Calculated properties

WO$_{2}$ in #160 by rVV10 → volume 11.7 Å³/atom; vs experimental value: WO2 (P21/c): volume = 11.09 Å³/atom (diffraction)
Ga$_{2}$InSb$_{2}$As in #156, +1% equibiaxial strain in (11-20) by GGA-PBEsol → volume 28.9 Å³/atom
face-centered cubic Pt by GFN1-xTB (tight binding) → volume 17.3 Å³/atom; vs experimental value: volume = 15.09 Å³/atom (diffraction)
NaCl-type SnTe by TPSS → volume 32.6 Å³/atom; vs experimental value: volume = 31.55 Å³/atom (diffraction)
Ni$_{2}$Pt$_{3}$Co$_{3}$ in #160 by GGA-PBE → volume 13.1 Å³/atom
ordered Ga$_{0.5}$Al$_{0.5}$P in #115, uniaxially strained by -1.5% along [100] by rev-vdW-DF2 → volume 20.6 Å³/atom
WZr$_{3}$N$_{4}$ in #187 by r²SCAN → volume 11.5 Å³/atom
A15 AlMo$_{3}$ by EAM (force field) → volume 16.5 Å³/atom
MnP-type CrP, +1.5% equibiaxial strain in (001) by PET-OMat-S (machine-learned potential) → volume 12.5 Å³/atom; vs experimental value: unstrained CrP (Pnma): volume = 12.47 Å³/atom (diffraction)
NiMnCs$_{2}$I$_{6}$ in #164 by GGA-PBE → volume 40.9 Å³/atom
ordered Al$_{0.25}$In$_{0.75}$N in #221 by GGA-PBEsol → volume 11.7 Å³/atom
TlLi$_{2}$Se$_{2}$ in #139 by GGA-PBEsol → volume 21.2 Å³/atom
tetragonal perovskite SnSrO$_{3}$ by r²SCAN → volume 13.3 Å³/atom; vs experimental value: SnSrO3 (Pnma): volume = 13.13 Å³/atom (diffraction)
ordered Si$_{0.5}$Sn$_{0.5}$ in #8, +1% equibiaxial strain in (001) by GGA-PBE → volume 28.4 Å³/atom
IrPdSi in #189 by GGA-PBEsol → volume 14.0 Å³/atom
VCa$_{2}$OF$_{6}$ in #9 by PBE+U → volume 14.4 Å³/atom
ordered Mg$_{0.5}$Zn$_{0.5}$Se in #166 by vdW-DF-C09 → volume 19.5 Å³/atom
Nb$_{2}$TaK$_{3}$O$_{9}$ in #38 by MACE-MPA-0 (machine-learned potential) → volume 13.5 Å³/atom
ordered Ta$_{0.5}$Nb$_{0.5}$P in #44, Imm2 ordering, 17% unlike pairs by SevenNet-0 (machine-learned potential) → volume 16.1 Å³/atom
Al$_{2}$MgO$_{4}$ spinel, -1.5% equibiaxial strain in (001) by GGA-PBEsol → volume 9.4 Å³/atom; vs experimental value: unstrained Al2MgO4 (Fd-3m): volume = 9.42 Å³/atom (diffraction)
GaFeCs$_{2}$S$_{4}$ in #5, +1.5% equibiaxial strain in (001) by LDA → volume 28.0 Å³/atom
ZrSSe in #12 by r²SCAN+rVV10 → volume 24.3 Å³/atom
ilmenite-type ZnTiO3 in R-3 by PET-MAD-S 1.6 (machine-learned potential) → volume 10.3 Å³/atom
WSi$_{2}$ in #191 by PET-OMAD-S (machine-learned potential) → volume 13.7 Å³/atom; vs experimental value: WSi2 (I4/mmm): volume = 13.48 Å³/atom (diffraction)